Simulation summary

When LuAg in Pm-3m is calculated with DFT-LDA, the DOS near EF (about ±0.2 eV) is 0.549 states/eV per atom and the Fermi-surface average of vF is 6.124 10⁵ m/s.
When ThAl2C in R-3m is calculated with GGA-PBEsol (remark: doubtful: it relaxed to a cell whose proportions differ from the given one's by over 8%), the enthalpy of formation is 0.18 eV/atom.
When PtTi in P4/mmm is calculated with GGA-PBE, the crystallographic density Dx is 12.67 g/cm3, the mean nearest-neighbor separation is 2.768 Å, the a-axis length is 3.389 Å, the c lattice constant is 2.773 Å and the average Ti-site bond length (10 nearest neighbors) is 2.769 Å.
When NiAg in R-3m is calculated with GGA-PBEsol (remark: doubtful), the net magnetic moment μ is 0.09 μB per atom.
When a nanosheet of platinum diselenide is calculated with GGA-PBEsol, the ionization energy is 5.73 eV.
When CoNiF4 in Cmmm is calculated with PET-OMat-S (machine-learned potential), the V/N is 11.8 Å^3/atom.
When ZrTa7C8 in P2/m is calculated with r²SCAN, the a-axis length is 5.504 Å, the lattice constant b is 3.179 Å, the c lattice constant is 10.54 Å, the crystallographic density Dx is 13.30 g/cm3, the mean nearest-neighbor separation is 2.234 Å and the cell angle beta (conventional cell) is 100.0 degrees.
When L21 MnFe2Al is calculated with GGA-PBEsol (remark: not the ground state), the a-axis length is 5.601 Å, the crystallographic density Dx is 7.320 g/cm3, the mean nearest-neighbor separation is 2.425 Å, the min. Mn–1NN distance is 2.425 Å and the longest Mn–X distance (X = first-shell neighbor) is 2.425 Å. In the lab, it shows a = 5.816 Å (experiment).
We ran rev-vdW-DF2 on WMoSe4 in P-6m2 (+2.4% biaxial strain in the (0001) plane) and found that its V/N is 21.7 Å^3/atom.
When Ti2W2Cu in Cm is calculated with MACE-MPA-0 (machine-learned potential), the bulk modulus is 148 GPa.
We ran SevenNet-0 (machine-learned potential) on IrV2NbO8 in Cmmm and found that its V/N is 11.1 Å^3/atom.
We ran GGA-PBEsol on Sr2ZrTiO6 in I4/m (+3.6% shear strain between [100] and [001]) (remark: doubtful) and found that its hole eff. mass (directional harmonic avg.) is 2.095 m0.
When Pt2Bi in P4/nmm ((100) plane strained biaxially by -1%) is calculated with r²SCAN+rVV10, the DOS near EF (about ±0.2 eV) is 0.451 states/eV per atom.
We ran GGA-PBE on TiVB in Pnma and found that its V/N is 11.8 Å^3/atom.
We ran MACE-MPA-0 (machine-learned potential) on InCu7O4 in C2/m (-3% biaxial strain in the (001) plane) and found that its V/N is 14.2 Å^3/atom.
We ran rev-vdW-DF2 on Ti2PtS2Se4 in P3m1 (with the lattice vectors of Sn2PtS2Se4) (remark: doubtful) and found that its DOS near EF (about ±0.2 eV) is 0.283 states/eV per atom.